Within MACE-MPA-0 (machine-learned potential), Ti2TaNbO8 (Immm) is found to have a ΔEf of -2.96 eV/atom.
Within PBEsol+D3, Pb_Ga (site 2 of 2) in InGaSe2 (P3m1) (1 out of 8) (remark: doubtful: it includes the strain energy of another functional's geometry) is found to have a substitution energy E_sub of 1.34 eV.
A thin film exposing the (110) face of FeCo (~8 Å thick, outermost Co replaced by Mo) was studied in DFT (PBE), where its work function equals 4.74 eV.
P substituting for Si (site 3 of 3) in GeSi5 (I-4m2) (1 in 25) was studied in DFT (PBE), where its theoretical widest band gap in the vicinity of the Fermi level equals 0.591 eV and its theoretical energy separation between the highest filled and lowest empty states equals 0.000 eV.
InGaNAs (P3m1) was studied in DFT (PBE), where its average DOS within approximately ±0.2 eV of the Fermi level equals 0.303 states/eV per atom.
A neutral Hf vacancy (next to 3 Ge and 4 Si) in HfTiSiGe (P1) (32-atom cell, from the pure elements) was studied in DFT (PBE) (remark: doubtful: it includes the strain energy of another functional's geometry), where its defect formation enthalpy ΔHf equals 2.32 eV.
Within r2SCAN+D3(BJ), MgZnO2 (C2/m) is found to have a mean atomic volume of 9.4 Å³/atom.
Within r2SCAN meta-GGA, Au_Ag (next to 12 Ag) in Ag3Al4 (I4/mmm) (1 out of 15) is found to have a lattice parameter a of 2.857 Å, a lattice parameter c of 28.22 Å, a mean distance between the dopant and its 12 nearest neighbours of 2.917 Å and a volume change per atom of 0.028 %.
Within PET-OMat-S+D3(BJ) (machine-learned potential), a (10-10) slab of calcium nitride hydride (P-3m1) (12.0 Å thin film) is found to have a surface formation energy of 0.94 J/m².
The (11-20) surface of Al2AsSb (R3m) (10.6 Å film) was studied in DFT (PBE), where its IP equals 4.97 eV.
Within PET-MAD-S 1.6 (machine-learned potential), Ru3Cu4Al3 (Pm) is found to have a Voigt–Reuss–Hill shear modulus of 39.56 GPa, a Young's modulus (Voigt–Reuss–Hill average) of 110.3 GPa and a Poisson's ratio (Voigt–Reuss–Hill average) of 0.394.
The (110) surface of BeSnP2 (I-42d) (7.6 Å film) was studied in DFT (PBE), where its electron affinity χ equals 4.44 eV.
Si_P (next to 4 Al) in InGaAl2P4 (P3m1) (25% Si doping) was studied in DFT (PBEsol) (remark: doubtful), where its total magnetic moment per cell equals 0.306 Bohr magnetons and its maximum spin magnetic moment on a single atom equals 0.078 Bohr magnetons.
Within DFT (PBEsol), Mg2ZnS3 (P-3m1) is found to have a lattice parameter a of 3.629 Å and a lattice parameter c of 8.867 Å.
A (11-20) slab of Ca2PI (R-3m) (8.6 Å thin film) was studied in r2SCAN meta-GGA, where its average nearest-neighbor distance equals 2.878 Å, its slab thickness d between the centres of the outermost atoms equals 6.523 Å and its closest atom–atom distance equals 2.735 Å.
tin tetrafluoride (I4/mmm) was studied in DFT-LDA, where its theoretical minimum direct band gap equals 3.308 eV.
Within DFT (PBEsol), a (010) slab of VNbS4 (Cmmm) (16.6 Å thin film) is found to have an average DOS within approximately ±0.2 eV of the Fermi level of 0.613 states/eV per atom.
Cu2ZnO4 (Fddd) was studied in DFT (PBE), where its lattice parameter a equals 7.749 Å, its b equals 7.754 Å and its lattice parameter c equals 10.88 Å.
Within PW91, a (111) slab of antifluorite dipotassium sulfide (4.3 Å thin film) is found to have an electron affinity χ of 1.39 eV.
A thin film exposing the (100) face of SnGeSiN4 (thickness ≈ 14 Å, indices referred to the ordered cell) was studied in HSE06 hybrid DFT (remark: doubtful: the gap is so narrow that the bands may be crossed or inverted), where its theoretical band gap Eg equals 0.11 eV.
Within DFT-LDA, an isolated sheet of BiSbSe3 (R3m) (2 monolayers) is found to have a theoretical band gap Eg of 0.27 eV.
Neutral V_O in a sheet of magnesium metatitanate (30-atom cell, μi = μi(pure element)) was studied in DFT (PBEsol), where its defect formation enthalpy ΔHf equals 5.69 eV.
The (111) surface of L12 PtNi3 (Pm-3m) (6.2 Å film) was studied in SevenNet-l3i5 (machine-learned potential), where its surface formation energy equals 1.98 J/m².
Within PBE+D3(BJ), neutral V_Se (site 2 of 3) in Sn4S5Se3 (Pm) (24-atom cell, μi = μi(pure element)) is found to have a defect formation enthalpy ΔHf of 1.27 eV.
Within DFT (PBE), the (11-20) surface of Ti4InC2Sb (P-6m2) (6.4 Å film) is found to have a surface formation energy of 1.82 J/m².
PdTa2S3Se3 (Cm) was studied in optB88-vdW, where its average DOS within approximately ±0.2 eV of the Fermi level equals 0.179 states/eV per atom.
Neutral V_N (site 2 of 4) in TiMoN2 (P3m1) (simulation box of 32 atoms) was studied in DFT (PBE), where its average DOS within approximately ±0.4 eV of the Fermi level equals 0.517 states/eV per atom, its spin polarization near the Fermi level equals -2.97 % and its maximum spin magnetic moment on a single atom equals 0.413 Bohr magnetons.
Br_Te in BiSbSe2Te (R3m) (1 out of 7) was studied in r2SCAN+D4 (remark: doubtful: it includes the strain energy of another functional's geometry), where its substitution energy E_sub equals -0.05 eV.
Within DFT (PBE), neutral O_i in calcite-type ferric borate (R-3c) (simulation box of 40 atoms) is found to have a theoretical widest band gap in the vicinity of the Fermi level of 0.876 eV and a theoretical energy separation between the highest filled and lowest empty states of 0.876 eV.
Within DFT (PBEsol), an isolated sheet of Hf4S3Te5 is found to have a work function of 4.93 eV.
Experimentally, Ag (P63/mmc) has a volume of 17.81 Å³/atom (diffraction). Within PET-MAD-S 1.6 (machine-learned potential), hcp elemental silver (P63/mmc) is found to have a mean atomic volume of 17.5 Å³/atom.
Within DFT (PBEsol), a (11-20) slab of thallium arsenic selenide (R3m) (14.6 Å thin film) is found to have an electron affinity χ of 3.82 eV.